Calculated properties

## CoPt3SiGe3 (space group Pm)
MACE-MPA-0 (machine-learned potential) results
remark: without LO-TO splitting
highest-frequency Γ mode without LO–TO splitting: 301 cm-1

## Co3NiSiGe (space group P3m1)
DFT-PBEsol results
unit-cell edge length a: 3.910 Å
lattice parameter c: 4.901 Å
calculated density: 8.602 g/cm³
⟨dNN⟩: 2.325 Å

## aluminum indium nitride (Al2InN3) (space group Immm)
DFT-PBE results
theoretical VBM–CBM gap: 2.4 eV

## Ca2Si2Se3Te3 (space group Cm), using the Ca2Ge2Se3Te3 cell parameters
DFT-PBE results
electronic density of states near the Fermi level (within about 0.2 eV): 0.229 states/eV per atom

## AlB2-type TiB2 (space group P6/mmm), at 16 GPa
DFT (r2SCAN) results
mean atomic volume: 8 Å³/atom
observed: TiB2 (P6/mmm) at ambient pressure: volume 8.55 Å³/atom (diffraction)

## SnGeSi6 (space group P-42m)
DFT (LDA) results
mean atomic volume: 22 Å³/atom

## Pb4AsTe2Br (space group P1), Cm order
DFT-PBE results
mean atomic volume: 34 Å³/atom

## aluminum nitride (AlN), nanosheet
DFT-PBEsol results
VBM depth below vacuum: 5.4 eV